Computed values

Crystal; Symmetry; Functional; Average volume per atom [Å³ per atom]; measured
Ni(BF4)F; I-4; r2SCAN+U; 11.3; -
LaGe3; R-3m; r2SCAN meta-GGA; 22.0; -
CuHg; P4/nmm; r2SCAN meta-GGA; 16.6; -
Mg5Cd3Hf4O16; Pm; r2SCAN+rVV10; 11.2; -
LiLu2Te4; R-3m; r2SCAN meta-GGA; 30.9; -
ReCoOs2; Pmmn; r2SCAN meta-GGA; 13.3; -
Hf2SnO5; P-1; r2SCAN meta-GGA; 13.2; -
Mn2Si(P2O7)2; C2/c; r2SCAN+U; 12.5; volume 12.35 Å³/atom (diffraction)